Calculated properties

compound	space group	case	functional	remark	result	lab value
Sb2Se3 (diantimony triselenide)	Pnma	-	PBE+D3(BJ)	doubtful: the k-points may have missed a band edge, or a crossing of bands	effective mass of electrons 0.17 m₀	electron mass 2.2 m_e
zinc indium gallium oxide Zn3InGaO6	R3m	+1% [0001] uniaxial strain	LDA	-	effective mass of electrons 0.15 m₀	unstrained Zn3InGaO6 (R-3m): electron mass 0.2 m_e (Seebeck coefficient against carrier density)
cuprite red copper oxide	-	-	rev-vdW-DF2	-	mean atomic volume 13.1 Å^3/atom	volume 12.97 Å³/atom (diffraction)
niobium selenide Nb2Se5	Pmm2	-	PBEsol	-	density of electronic states g(E) within roughly 0.4 eV on either side of the Fermi level 0.482 states/eV per atom	-
NbH (niobium monohydride)	I4/mmm	ε_biax = +0.75% in the (001) plane	rSCAN	-	density of electronic states g(E) within roughly 0.2 eV on either side of the Fermi level 0.385 states/eV per atom; ⟨vF⟩ 5.912 10⁵ m/s	-
orthorhombic germanium(II) sulfide	Pnma	ε_biax = +3% in the (100) plane	GW (G0W0 from PBE)	-	computed smallest direct gap 1.978 eV	unstrained GeS (Pnma): smallest direct gap 1.6 eV (single crystal, room-temperature absorption)
InB3N4	Amm2	-	LDA	doubtful: the gap is so narrow that the bands may be crossed or inverted	computed smallest direct gap 0.048 eV	-
Pb2SSe	P2/m	+2% biaxial strain in the (010) plane, other dimensions held	HSE06	-	computed bandgap energy 0.76 eV	unstrained PbS0.5Se0.5 (alloy, Fm-3m): band gap 0.33 eV (300 K)
Cd5SeTe4	I4/mmm	P = 1 GPa	r2SCAN	-	density of electronic states g(E) within roughly 0.2 eV on either side of the Fermi level 0.355 states/eV per atom	-
PdAuSn8 intermetallic	C222	P = 2 GPa	PET-MAD-S 1.6 (machine-learned potential)	-	mean atomic volume 24.0 Å^3/atom	-
MgY6Ag	P-6m2	-	r2SCAN	-	computed bandgap energy 0.00 eV	-
scandium silver tin oxide ScAgSn2O6	I-42m	-	PBEsol	-	effective mass of electrons 0.30 m₀	-
Bi2Se3	Pnma	+2% biaxial strain in the (100) plane	PBE+D3(BJ)	-	effective mass of electrons 0.36 m₀	unstrained Bi2Se3 (R-3m): electron mass 0.16 m_e (density-of-states, from transport, extrapolated to band edge)
vanadium tungsten silicide VWSi4	C2/m	+3% [010] uniaxial strain	SevenNet-0 (machine-learned potential)	-	E(ε) − E(0) 5.826 meV per atom; uniaxial tensile stress (negative in compression) 4.609 GPa	-
tungsten titanium rhenium sulfide WTi2ReS8	P-6m2	-	r2SCAN	doubtful: the average over energy may be far from the value at the Fermi level itself, and can even change the other way	density of electronic states g(E) within roughly 0.4 eV on either side of the Fermi level 0.322 states/eV per atom	-
FeAsS (iron arsenide sulfide)	P21/c	ε_biax = -1.5% in the (100) plane	PBE	doubtful	lowest Γ-point phonon frequency excluding acoustic modes (imaginary reported as negative) 140.8 1/cm; mean clamped-ion dielectric constant 24.16; polarization-averaged long-wavelength refractive index 4.915	-
FeIrMn2 intermetallic	Fm-3m	-0.5% [001] uniaxial strain	MS2	-	magnetization M 1.76 Bohr magnetons per atom	-
ZnO	P42/mmc	-	optB88-vdW	-	mean atomic volume 12.3 Å^3/atom	ZnO (P63mc): volume 11.90 Å³/atom (293 K, diffraction)
lead tin selenide Pb3SnSe4	Cmmm	-	PET-OMat-S (machine-learned potential)	-	bulk modulus 44 GPa	-
FeCo4Ni3	P-4m2	-	PET-OMat-S (machine-learned potential)	without LO-TO splitting	top zone-centre optical mode 263 1/cm	-
AlBN2	P-4m2	ε_biax = -1% in the (100) plane	PBE	-	static dielectric constant κ 10.4	-
AlB3N4	P-6m2	-	r2SCAN	-	computed bandgap energy 2.94 eV	-
hafnium zirconium tin oxide HfZrSn2O8	P-4m2	-	HSEsol	-	computed smallest direct gap 4.882 eV	-
Ga2AlBN4	Cm	-	r2SCAN	-	computed smallest direct gap 2.276 eV	-